PBEsol run on V2GaN MAX phase finished: density of states within about 0.2 eV of the Fermi level = 0.777 states/eV per atom
MACE-MPA-0 (machine-learned potential) run on Sn2Pb4Se3Te3 in Cm finished: formation energy = -0.45 eV per atom
vdW-DF-C09 run on TaVSe5 in I4mm, at 4 GPa (remark: doubtful: it relaxed to a cell whose proportions differ from the given one's by over 8%) finished: volume = 32.0 Å³ per atom
GLLB-SC run on Cd3Hg3Be5ZnS12 in #157, (0001) in-plane biaxial strain of -3% finished: calculated band gap = 1.47 eV
LDA run on AgInClBr in #38 (remark: doubtful) finished: hole mass (harmonic mean over directions) = 0.746 m_e
r²SCAN run on Cs2ZrPCl in #187 finished: calculated band gap = 0.00 eV
PBEsol run on TaMoNi6 in #187, pressure: 2.5 GPa finished: lattice constant a = 5.029 Å, lattice constant c = 4.223 Å, density = 11.29 g/cm³, mean distance to the nearest neighbour = 2.489 Å, mean distance from the Ta site to its 12 nearest neighbours = 2.549 Å
r²SCAN run on CsCl-type CoTi finished: elastic Debye temperature = 508.9 K [expt.: Debye temperature = 400 K (from elastic constants, quoted from Siethoff)]
PBE+D3(BJ) run on VPtSe4 in #12 finished: shortest distance from V to its first shell of neighbours = 2.506 Å, longest distance from V to its first shell of neighbours = 2.509 Å
LDA run on Tl2InI3 in Cmmm (remark: doubtful: it includes the strain energy of another functional's geometry) finished: formation energy = -0.73 eV per atom
PBE run on inverse spinel MgGa2O4 in #74, uniaxial strain ∥ [001]: +2.25%, transverse dimensions constant (remark: doubtful: the differences between the cells may be largely numerical noise or rounding) finished: mean electron effective mass = 0.25 electron masses
PBE run on Cr3AlN in #221 finished: density of states within about 0.2 eV of the Fermi level = 1.103 states/eV per atom